Task: estimate the r2SCAN+rVV10 result for K2CoMn2S4 (Ibam).
Answer: calculated direct gap E_g^dir 1.25 eV

Q: What does r2SCAN give for NbSbO (P4/nmm, #129)?
A: The largest atom-resolved magnetic moment is 0.59 μB, the saturation magnetization is 0.23 T, the magnitude of the spin polarisation of the Fermi-level density of states is 40 % and the min(E_non-FM) − E_FM is 9 meV per magnetic atom.

Q: What does r2SCAN+rVV10 give for NaVCl₃ (Pnma, #62)?
A: The decomposition energy (negative if stable) is 28 meV/atom.

Q: What does r2SCAN give for FeCo2Ge6 (P-3m1)?
A: The volume is 15.1 Å³/atom.

Q: What does HSE06 give for SrGeTeO6 (P312)?
A: The calculated VBM–CBM gap is 5.19 eV.

Q: What does PBE give for LuFe2Si2 (I4/mmm)?
A: The net magnetization is 0.00 Bohr magnetons per atom.

Q: What does a learned potential, on a structure that the potential relaxed and DFT didn't give for NbPdP₈ (P3̄1c, #163)?
A: The mean atomic volume of the structure optimised with a machine-learned potential and not with DFT is 15.63 Å³/atom, the formation energy from a machine-learning potential on its own relaxed structure without DFT relaxation is -0.387 eV/atom and the MLIP energy above competing phases (MLIP-relaxed structure, no DFT relaxation) is -6 meV/atom.

Q: What does r2SCAN give for Fe₄ZrN₅ (I4̄m2, #119)?
A: The net magnetization is 0.00 Bohr magnetons per atom.

Task: estimate the r2SCAN+rVV10 result for MgSO₃·5H₂O (P1, #1) (NM calculation).
Answer: ρ_calc 1.97 g/cm³ and E_coh 3.86 eV/atom

Q: What does r2SCAN+rVV10 give for BaTa₂Se₄ (P6̄m2, #187)?
A: The ΔE_f is -1.28 eV/atom.

Q: What does r2SCAN give for Th₃As₄ (I4̄3d, #220)?
A: The net magnetization is 0.00 Bohr magnetons per atom.

Q: What does r2SCAN give for Co₂OBr₂ (I4̄m2, #119)?
A: The largest atom-resolved magnetic moment is 2.29 μB, the saturation magnetization is 0.00 T and the min(E_non-FM) − E_FM is -103 meV per magnetic atom.

As measured, ZrNI (FeOCl type, Pmmn) has a density of 5.31 g/cm³ (X-ray density, X-ray powder diffraction).
Task: estimate the r2SCAN+rVV10 result for ZrNI (P4/nmm, #129).
Answer: ρ_calc 5.83 g/cm³, decomposition energy (negative if stable) 63 meV/atom and E_coh 5.68 eV/atom

Task: estimate the r2SCAN result for RbNiO₂ (Cmcm, #63).
Answer: calculated VBM–CBM gap 0.00 eV

Task: estimate the r2SCAN+U+rVV10 result for CsMnCl₄ (P4/mmm, #123).
Answer: calculated VBM–CBM gap 0.00 eV

Task: estimate the r2SCAN result for HgAl₂O₄ (C2/m, #12).
Answer: volume 10.9 Å³/atom

Task: estimate the anisotropic Eliashberg theory in PBEsol result for KNi₄Be₂As₂ (P4/mmm, #123).
Answer: critical temperature within the anisotropic Migdal–Eliashberg formalism 0.0 K

When NbN (phase not stated) is measured, the formation enthalpy is -59 kcal/mol (298 K).
Q: What does PBE give for NbN (R3̄m, #166)?
A: The ΔE_f is -1.02 eV/atom.

Task: estimate the r2SCAN result for LaPdSi (P4/nmm, #129).
Answer: calculated VBM–CBM gap 0.00 eV

Q: What does r2SCAN give for Li₂BeZnSb₂ (I4̄2d, #122)?
A: The volume is 18.6 Å³/atom.

Task: estimate the DD-RSH-CAM with spin-orbit coupling result for Ba2HgP2 (Cmc21).
Answer: calculated VBM–CBM gap 1.00 eV

Task: estimate the r2SCAN+rVV10 result for Ca3La2Te6 (R-3m).
Answer: ΔE_f -1.83 eV/atom

Q: What does r2SCAN+rVV10 give for Cs₂SnOSe₂ (C2/m, #12)?
A: The volume is 35.3 Å³/atom.

Q: What does r2SCAN+rVV10 give for Rb6La2I7Br5 (P1)?
A: The volume is 41.3 Å³/atom.

Q: What does r2SCAN give for ordered Cs₀.₇₅K₀.₂₅O (Pm, #6)?
A: The volume is 25.5 Å³/atom.

Q: What does PBE give for ErAu₃ (Pm3̄m, #221)?
A: The ρ_calc is 15.54 g/cm³, the decomposition energy (negative if stable) is 167 meV/atom and the Fermi-level density of states is 0.49 per eV per atom.

Q: What does r2SCAN give for NiPdSi (Pnma, #62) (NM calculation)?
A: The shear modulus G is 65 GPa and the E-modulus is 177 GPa.

Task: estimate the rev-vdW-DF2 result for PtBr2 (C2/m).
Answer: calculated VBM–CBM gap 0.23 eV

Q: What does r2SCAN+U give for MnV6O7 (R-3)?
A: The volume is 10.2 Å³/atom.

Q: What does PBE give for Cs₃Ca₂H₆ (I4/mmm, #139)?
A: The volume is 24.8 Å³/atom.

In experiments on GdRu2 (P63/mmc), the saturation moment per atom is 2.12 μB (C14).
Q: What does r2SCAN give for hexagonal Laves phase GdRu₂?
A: The largest atom-resolved magnetic moment is 7.18 μB, the saturation magnetization is 1.36 T and the magnitude of the spin polarisation of the Fermi-level density of states is 7 %.

As measured, Cs3As (P63cm) has a volume of 46.77 Å³/atom (293 K, diffraction).
Task: estimate the r2SCAN+rVV10 result for Cs3As (R-3).
Answer: volume 93.0 Å³/atom